Calculated properties

Formula, Space group, System, Method, Cell volume per atom [Å3/atom], experiment
FeSi-type CrSi, -, -1.5% biaxial strain in the (110) plane, PET-OMat-S (machine-learned potential), 11.8, unstrained CrSi (P213): volume 12.33 Å³/atom (diffraction)
Mg6S5Te, R3, -, PET-OMat-S (machine-learned potential), 24.7, -
ordered Hg0.8Cd0.2Se0.4Te0.6, R3m, -, DFT-r2SCAN, 33.0, -
ordered Hf0.25Zr0.5Ti0.25Te2, P2/m, -, r2SCAN+D3(BJ), 29.8, -
C10H4F2O2S, Pnma, -, optPBE-vdW, 11.3, "volume 11.22 Å³/atom (120 K, diffraction)"
YCu2AlGa, I4mm, at 5 GPa, SevenNet-0 (machine-learned potential), 16.4, -
L-Mg2NF, -, -, DFT-PBEsol, 10.9, volume 11.00 Å³/atom (diffraction)
TiC, P63/mmc, at 6 GPa, PET-OMAD-S (machine-learned potential), 10.3, TiC (Fm-3m) at ambient pressure: volume 10.13 Å³/atom (diffraction)
Ca3PBrCl2, P4/mmm, -, PET-MAD-S 1.6+D3(BJ) (machine-learned potential), 26.6, -
B4NP2As, Pmm2, at 3 GPa, HSE06+D3(BJ), 12.9, -
Ta2Nb2MoP5, P-6m2, -0.75% uniaxial strain along [11-20], PET-OMat-S (machine-learned potential), 15.7, -
CO2, Pbcn, at 0.5 GPa, vdW-DF2, 14.1, "CO2 (Pa-3) at ambient pressure: volume 14.82 Å³/atom (150 K, diffraction)"